Simulation summary

compound; symmetry; theory; result; measured
AgScTe₂; P3m1, trigonal; HSE06 hybrid DFT; "computed Eg^dir 1.87 eV; density ρ 5.77 g cm⁻³; energy relative to competing phases 28 meV per atom"; -
K10Cu3O7; P1; r2SCAN meta-GGA; computed Eg^dir 0.84 eV; -
La₂CeO₅; C2/c, monoclinic; HSE06 hybrid DFT; computed Eg^dir 4.18 eV; -
β-MnO₂; -; PBE+U; computed Eg^dir 0.23 eV; band gap = 0.26 eV (powder)
Cu₂MgI₄; P3̄m1, trigonal; HSE06 hybrid DFT; computed Eg^dir 3.26 eV; -
PbSiN₂; I4̄2d, tetragonal; HSE06 hybrid DFT; computed Eg^dir 1.51 eV; -
KLiPtSe₃; C2/m, monoclinic; HSE06 hybrid DFT; computed Eg^dir 1.44 eV; -
LiTi2Pt3As3; Cm; r2SCAN meta-GGA; computed Eg^dir 0.24 eV; -
Rb₃BiBr₆; R3̄c, rhombohedral; DFT (PBE); computed Eg^dir 3.62 eV; -
MgGa₂SiN₄; Pmn2₁, orthorhombic; DFT (PBE); computed Eg^dir 2.97 eV; -
Cr₂SbAsO₆; P3̄, trigonal; HSE06 hybrid DFT; computed Eg^dir 4.11 eV; -
Li₃AsO₄; Pmn2₁, orthorhombic; HSE06 hybrid DFT; "computed Eg^dir 6.67 eV; density ρ 3.18 g cm⁻³; energy relative to competing phases -143 meV per atom"; density = 3.07 g/cm³ (orthorhombic, 288 K)
Y3FeO6; R3; HSE06 hybrid DFT; computed Eg^dir 4.17 eV; -
ordered Sr₀.₅Ca₀.₅Se; R3̄m, rhombohedral; r2SCAN+rVV10; computed Eg^dir 3.26 eV; -
FrLaS₂; R3m, rhombohedral; HSE06 hybrid DFT; computed Eg^dir 3.71 eV; -
ordered K₀.₅Na₀.₅AlS₂; I4̄, tetragonal; HSE06 hybrid DFT; computed Eg^dir 4.57 eV; -